TaMoSe3Te (P3m1)
functional: optB88-vdW
remark: doubtful: it includes the strain energy of another functional's geometry
formation energy from the elements: -0.62 eV atom⁻¹

Pb₂ZrNbO₆ (R3m)
functional: SOGGA
formation energy from the elements: -2.25 eV atom⁻¹

HfSn₂S₅Se (Cm)
functional: r²SCAN
remark: doubtful: it includes the strain energy of another functional's geometry
formation energy from the elements: -0.88 eV atom⁻¹

HfScAg8 (P4/m)
functional: optB88-vdW
formation energy from the elements: -0.13 eV atom⁻¹

KS (P6₃/mmc)
functional: PET-OMAD-S (machine-learned potential)
formation energy from the elements: -0.96 eV atom⁻¹
observed: K2S2 (P-62m): formation enthalpy -432 kJ/mol (powder, 298.15 K, National Bureau of Standards selected value from evaluated thermochemical measurements)

Sr2MnTeO6 (Fm-3m)
functional: HSE
remark: not the ground state
formation energy from the elements: -2.15 eV atom⁻¹

Al2LaPtGa (I4mm)
functional: PET-MAD-S 1.6 (machine-learned potential)
formation energy from the elements: -0.99 eV atom⁻¹

TiOsTl2 (F-43m)
functional: GGA-PBEsol
formation energy from the elements: 0.64 eV atom⁻¹